DFT results

monoclinic Sr2BaCd3Pb2Te8 in C2/m | r²SCAN+rVV10 | calculated electronic band gap 0.45 eV
PdNiSi2 in P21/m | DFT-r2SCAN | calculated electronic band gap 0.00 eV
Ti2NAs in R3m | DFT-HSE06 | calculated electronic band gap 0.00 eV
cubic Cs2LuAgF6 in Fm-3m, (110) slab, 12.9-Å-thick slab | N12-SX | calculated electronic band gap 3.93 eV
IrPd2Te6 in P-31m, (10-10) surface, 12.3 Å film | DFT-HSE06 | calculated electronic band gap 0.00 eV
hexagonal Zr4InGeN2 in P-6m2, (11-20) slab, 6.5-Å-thick slab | HISS | calculated electronic band gap 0.00 eV
Au2Sn in I4/mmm, (100) surface, 13.0 Å film | DFT-HSE06 | calculated electronic band gap 0.00 eV
triclinic ScAlGa2Nb4O16 in P1 | DFT-PBEsol | calculated electronic band gap 3.15 eV
orthorhombic Ca2MgSbBi in Cmc21 | DFT-HSE06 | calculated electronic band gap 0.80 eV
monoclinic Cu5NiAl6 in P2/m | DFT-PBEsol | calculated electronic band gap 0.00 eV
MnFeAl2, (110) thin film, around 8 angstroms thick, outermost aluminum swapped out for vanadium | DFT-PBEsol (remark: doubtful) | calculated electronic band gap 0.00 eV
HfWSi, (100) film, about 10 Å thick, with Ta for the outermost Hf | DFT (LDA) | calculated electronic band gap 0.00 eV
LaNi4Ge2 in I4/mcm | DFT-PBEsol | calculated electronic band gap 0.00 eV
Mg6MnGa2, (10-10) thin film, roughly 14 angstroms thick, using the ordered phase's crystallographic axes, outermost gallium atoms replaced by tin | PBEsol+DMFT | calculated electronic band gap 0.00 eV
CsKTeSe in P3m1 | DFT-r2SCAN | calculated electronic band gap 0.94 eV
V2IrRh5 in Amm2 | MS-B86bl | calculated electronic band gap 0.00 eV
Sc2ZrN3 in P-3m1 | DFT-HSE06 | calculated electronic band gap 0.00 eV
orthorhombic ordered In0.5Ga0.5Se0.5S0.5 in Ima2 | DFT-HSE06 | calculated electronic band gap 0.35 eV
tetragonal V8Cr in I4/mmm, (101) slab, 8.4-Å-thick slab | DFT-HSE06 | calculated electronic band gap 0.00 eV
tetragonal PdAuAl4 in P4/mmm, (101) slab, 6.9-Å-thick slab | DFT-HSE06 | calculated electronic band gap 0.00 eV
trigonal Ba2SrS3 in P-3m1, (10-10) slab, 7.6-Å-thick slab | DFT (LDA) | calculated electronic band gap 2.00 eV
orthorhombic MgAg2TeSe4 in Imma, (110) slab, 8.3-Å-thick slab | DFT-HSE06 | calculated electronic band gap 0.00 eV
cubic Nb2VW in Fm-3m, (110) slab, 9.0-Å-thick slab | DFT-PBEsol | calculated electronic band gap 0.00 eV
tetragonal CaZn2GaSi in I-4m2, (100) slab, 4.0-Å-thick slab | HSEsol | calculated electronic band gap 0.00 eV
ZnSiP2 in C2 | GLLB-SC | calculated electronic band gap 1.57 eV; vs experiment: ZnSiP2 (I-42d): band gap = 2.13 eV (77 K, pseudodirect or indirect, weak, E perpendicular to c, possibly defect-related, absorption)
PtO2 in Pa-3, (001) surface, 7.4 Å film | DFT-r2SCAN (remark: doubtful: the gap is so narrow that the bands may be crossed or inverted) | calculated electronic band gap 0.11 eV; vs experiment: PtO2 (P-3m1): band gap = 1.3 eV (film, optical)
orthorhombic BaSr4Ca in Amm2 | DFT-PBEsol | calculated electronic band gap 0.00 eV
monoclinic Sc6Zr2O in C2/m, (100) slab, 17.4-Å-thick slab | DFT-HSE06 | calculated electronic band gap 0.00 eV
tetragonal MgSc7Rh2Ag6 in I4mm | DFT-HSE06 | calculated electronic band gap 0.00 eV
triclinic ordered Hf3Te0.25S0.75 in P1 | DFT-HSE06 | calculated electronic band gap 0.00 eV
rhombohedral SrCaNF in R3m, (11-20) slab, 10.8-Å-thick slab | optB86b-vdW | calculated electronic band gap 0.79 eV
triclinic ordered CdBe2Se2.5S0.5 in P1 | DFT-HSE06 | calculated electronic band gap 3.46 eV